We ran DFT-r2SCAN on CuH2PSe4 in P1 and found that its electron effective mass for density of states calculations is 2.2 m_e, its 300 K effective density of conduction-band states NC is 8.2e+19 cm^-3, its gap to the next-higher conduction band is 1.10 eV, its effective hole mass is 1.5 m_e, its valence band DOS mass is 1.9 m_e and its valence-band effective DOS at 300 K is 6.7e+19 cm^-3.

We ran r²SCAN+rVV10 on C8H12CuN6O6 in P-1 and found that its electron effective mass for density of states calculations is 8.9 m_e, its 300 K effective density of conduction-band states NC is 6.6e+20 cm^-3, its energy of the next same-spin conduction band above the lowest conduction band is 0.11 eV, its energy separation to the opposite-spin conduction band minimum is 0.11 eV, its effective hole mass is 43 m_e and its valence band DOS mass is 12 m_e.

We ran DFT-r2SCAN on Na3BN2 in P21/c and found that its electron effective mass for density of states calculations is 0.46 m_e, its 300 K effective density of conduction-band states NC is 7.8e+18 cm^-3, its gap to the next-higher conduction band is 2.24 eV, its effective hole mass is 4.0 m_e, its valence band DOS mass is 3.8 m_e and its valence-band effective DOS at 300 K is 1.9e+20 cm^-3.

We ran r²SCAN+rVV10 on As4IO6Rb in P6/mmm and found that its electron effective mass for density of states calculations is 0.54 m_e, its 300 K effective density of conduction-band states NC is 9.9e+18 cm^-3, its gap to the next-higher conduction band is 0.04 eV, its effective hole mass is 0.95 m_e, its valence band DOS mass is 2.5 m_e and its valence-band effective DOS at 300 K is 1e+20 cm^-3.

Experimentally, Cu2O (cuprite, Pn-3m) has a hole mass of 0.58 m_e. When Cu2O in Cmcm is calculated with DFT-r2SCAN, the electron effective mass for density of states calculations is 1.8 m_e, the 300 K effective density of conduction-band states NC is 6.2e+19 cm^-3, the gap to the next-higher conduction band is 1.12 eV, the effective hole mass is 1.2 m_e, the valence band DOS mass is 3.5 m_e and the valence-band effective DOS at 300 K is 1.6e+20 cm^-3.

We ran r²SCAN+rVV10 on C14H15ClN2O2S in P-1 and found that its electron effective mass for density of states calculations is 5.6 m_e, its 300 K effective density of conduction-band states NC is 3.3e+20 cm^-3, its gap to the next-higher conduction band is 0.04 eV, its effective hole mass is 13 m_e, its valence band DOS mass is 7.4 m_e and its valence-band effective DOS at 300 K is 5e+20 cm^-3.

We ran DFT-r2SCAN on BaAlNpO6 in P312 and found that its electron effective mass for density of states calculations is 12 m_e, its 300 K effective density of conduction-band states NC is 1.1e+21 cm^-3, its gap to the next-higher conduction band is 0.73 eV, its effective hole mass is 3.9 m_e, its valence band DOS mass is 5.3 m_e and its valence-band effective DOS at 300 K is 3.1e+20 cm^-3.

We ran DFT-r2SCAN on Ga2MnS3Se in P1 and found that its electron effective mass for density of states calculations is 2.6 m_e, its 300 K effective density of conduction-band states NC is 1.1e+20 cm^-3, its energy of the next same-spin conduction band above the lowest conduction band is 0.05 eV, its effective hole mass is 2.0 m_e, its valence band DOS mass is 3.2 m_e and its valence-band effective DOS at 300 K is 1.4e+20 cm^-3.

We ran DFT-r2SCAN on Cs2F7Hg2 in P-1 and found that its electron effective mass for density of states calculations is 7.7 m_e, its 300 K effective density of conduction-band states NC is 5.3e+20 cm^-3, its energy of the next same-spin conduction band above the lowest conduction band is 3.04 eV, its energy separation to the opposite-spin conduction band minimum is 2.94 eV, its effective hole mass is 2.7 m_e and its valence band DOS mass is 4.0 m_e.

We ran DFT-r2SCAN on EuIK2O6 in Fm-3m and found that its electron effective mass for density of states calculations is 3.2 m_e, its 300 K effective density of conduction-band states NC is 1.4e+20 cm^-3, its energy of the next same-spin conduction band above the lowest conduction band is 3.16 eV, its energy separation to the opposite-spin conduction band minimum is 2.96 eV, its effective hole mass is 2.7 m_e and its valence band DOS mass is 4.0 m_e.

We ran r²SCAN+U on CaMoO3 in P21/c and found that its electron effective mass for density of states calculations is 2.8 m_e, its 300 K effective density of conduction-band states NC is 1.2e+20 cm^-3, its energy of the next same-spin conduction band above the lowest conduction band is 0.06 eV, its effective hole mass is 4.1 m_e, its valence band DOS mass is 6.0 m_e and its valence-band effective DOS at 300 K is 3.7e+20 cm^-3.

We ran r²SCAN+U on FeNiO9P2Zn in Pnma and found that its electron effective mass for density of states calculations is 5.7 m_e, its 300 K effective density of conduction-band states NC is 3.4e+20 cm^-3, its energy of the next same-spin conduction band above the lowest conduction band is 0.00 eV, its effective hole mass is 1.8 m_e, its valence band DOS mass is 5.0 m_e and its valence-band effective DOS at 300 K is 2.8e+20 cm^-3.